First-principles data

With HSE06, we obtain for the (11-20) surface of FeCN2 in P63/mmc (4.6 Å film) (remark: not the ground state) a largest on-site spin moment of 3.497 μ_B.

With r2SCAN, we obtain for the (010) surface of Zr2CoS4 in Cm (3.6 Å film) a largest on-site spin moment of 1.564 μ_B.

Calculations on NaSrVF6 (sodium strontium vanadium fluoride) in P312, trigonal with r2SCAN yield a largest on-site spin moment of 1.650 μ_B.

Calculations on glaserite-type Rb3NaRu2O8 with PBEsol yield a largest on-site spin moment of 0.846 μ_B.

With r2SCAN, we obtain for a double perovskite La2NiRuO6(010) slab (d_slab = 11.3 Å) a largest on-site spin moment of 1.638 μ_B.

Calculations on Fr2NaFeCl6 in Fm-3m with r2SCAN yield a largest on-site spin moment of 4.073 μ_B.

With LDA, we obtain for MgScCrS4 (magnesium scandium chromium sulfide) in Imma, orthorhombic a largest on-site spin moment of 2.843 μ_B.

With HSE06, we obtain for the (10-10) surface of BaV2CoO8 in P-3 (8.9 Å film) a largest on-site spin moment of 2.552 μ_B.

Calculations on a Si_As center in Rb2SrCaAs2 (rubidium strontium calcium arsenide) in P-4m2, tetragonal (1/8 substitution) with r2SCAN (remark: doubtful: differences from other cells or methods may come from unequal k-meshes, smearings or other settings) yield a largest on-site spin moment of 0.479 μ_B.

Calculations on the (001) face of GdBiO4 (gadolinium bismuth oxide) in P21/c, monoclinic (d_slab = 11.6 Å) with PBEsol yield a largest on-site spin moment of 6.846 μ_B.

In the lab, MnSb2O6 (P321) shows an ordered moment of 4.12 μB (for Mn, 6 K, neutron powder diffraction). Calculations on MnSb2O6 in P-31m with HSE06 yield a largest on-site spin moment of 4.531 μ_B.

With PBEsol+SOC, we obtain for the (111) surface of Rb2MnI6 in Fm-3m (12.8 Å film) a largest on-site spin moment of 3.304 μ_B and a largest absolute orbital contribution to an atom's magnetic moment of 0.092 μ_B.

With EV93, we obtain for a Mo_Mg center in trirutile magnesium ditantalate (1/4 substitution) (remark: doubtful: differences from other cells or methods may come from unequal k-meshes, smearings or other settings) a largest on-site spin moment of 1.733 μ_B.

With r2SCAN, we obtain for a Mn_Fe center in Ti2FeAl3 intermetallic in P63/mmc, hexagonal (25% Mn doping) (remark: doubtful) a largest on-site spin moment of 2.849 μ_B.

With HSE06, we obtain for Cs3CrF6 (cesium chromium fluoride) in Fm-3m, cubic a largest on-site spin moment of 2.587 μ_B.

With PBEsol+SOC, we obtain for KOsF6 in R-3 (remark: doubtful: the moment doesn't fit the electron count, so bands are partly filled on this k-mesh) a largest on-site spin moment of 2.028 μ_B and a largest absolute orbital contribution to an atom's magnetic moment of 0.145 μ_B.

With PBEsol, we obtain for the (11-20) face of BaNbRhO6 (barium niobium rhodium oxide) in P312, trigonal (d_slab = 10.5 Å) (remark: doubtful: the cells may be in different spin or electronic states, so their differences needn't come from the stated change) a largest on-site spin moment of 0.508 μ_B.

With r2SCAN, we obtain for N substituting for O in BaH4O2Br2 in C2/c (1 in 16) (remark: doubtful: two programs disagree under PBEsol) a largest on-site spin moment of 0.303 μ_B.

With r2SCAN, we obtain for LiFeTi2O6 (lithium iron titanium oxide) in R3, rhombohedral (remark: not the ground state) a largest on-site spin moment of 4.017 μ_B.

With r2SCAN, we obtain for GdWO4Cl in C2/m, monoclinic a largest on-site spin moment of 6.754 μ_B.

With r2SCAN, we obtain for the (010) face of Sr2FeO3 (strontium iron oxide) in Immm, orthorhombic (d_slab = 7.6 Å) a largest on-site spin moment of 3.410 μ_B.

Calculations on the (100) face of TiVO4 (titanium vanadium oxide) in Pmma, orthorhombic (d_slab = 5.7 Å) with PBEsol (remark: doubtful: the result may have an error that comes from the set-up or the analysis) yield a largest on-site spin moment of 0.711 μ_B.

With HSE12, we obtain for CoCu5 intermetallic in Pm, monoclinic a largest on-site spin moment of 2.041 μ_B.

Calculations on tetragonal cerium orthoniobate with TASK yield a largest on-site spin moment of 0.959 μ_B.